According to r²SCAN, PbSnS2 (Pmmn) has a mean atomic volume of 26.3 Å³/atom.
At the r²SCAN level, InWTi2 (P4/mmm) shows a mean atomic volume of 17.4 Å³/atom.
According to SevenNet-l3i5 (machine-learned potential), PdRuZr4 (P4/mmm) (remark: doubtful: it relaxed to a cell whose proportions differ from the given one's by over 8%) has a mean atomic volume of 20.3 Å³/atom.
According to r²SCAN, GaZnAu4Sc2 (P4/mmm) has a mean atomic volume of 17.5 Å³/atom.
At the DFT-LDA level, Ca2SrTe3 (P-3m1) shows a mean atomic volume of 31.5 Å³/atom.
According to GGA-PBEsol, hcp Sn (P63/mmc) has a mean atomic volume of 26.2 Å³/atom. As measured, Sn (I41/amd) has a volume of 27.06 Å³/atom (298 K, diffraction).
According to HSE, In3Sc6CdMg2 (C2/m) ((100)-plane biaxial strain: +2.4%) has a mean atomic volume of 23.1 Å³/atom.
At the GGA-PBEsol level, GaInAg2Te4 (I-4) (under an applied pressure of 8 GPa) shows a mean atomic volume of 27.7 Å³/atom.
According to r²SCAN, C54 TiSi2 (Fddd) (-1.2% uniaxial strain along [100]) has a mean atomic volume of 13.8 Å³/atom. When unstrained TiSi2 (Fddd) is measured, the volume is 14.14 Å³/atom (diffraction).
According to MACE-MPA-0+D3(BJ) (machine-learned potential), Sb2SSeTe (P21/m) ((010)-plane biaxial strain: +2%) has a mean atomic volume of 28.5 Å³/atom.
At the r²SCAN level, Al4N2PSb (Cm) shows a mean atomic volume of 15.6 Å³/atom.
According to HSE, Sn2Cu2Ca (C2/m) has a mean atomic volume of 21.5 Å³/atom.
At the r²SCAN level, 4H-Ge ((11-20)-plane biaxial strain: +2.4%) shows a mean atomic volume of 23.7 Å³/atom. Experimentally, unstrained Ge (Fd-3m) has a volume of 22.64 Å³/atom (298 K, diffraction).
According to PET-OMAD-S (machine-learned potential), SnMgCa (P4/nmm) has a mean atomic volume of 26.7 Å³/atom. In the lab, SnMgCa (Pnma) shows a volume of 26.68 Å³/atom (diffraction).
At the GGA-PBEsol level, Al2In2NSb3 (P3m1) shows a mean atomic volume of 26.7 Å³/atom.
According to r²SCAN, ordered Mg0.6Cd0.4Se (R-3m) has a mean atomic volume of 21.5 Å³/atom.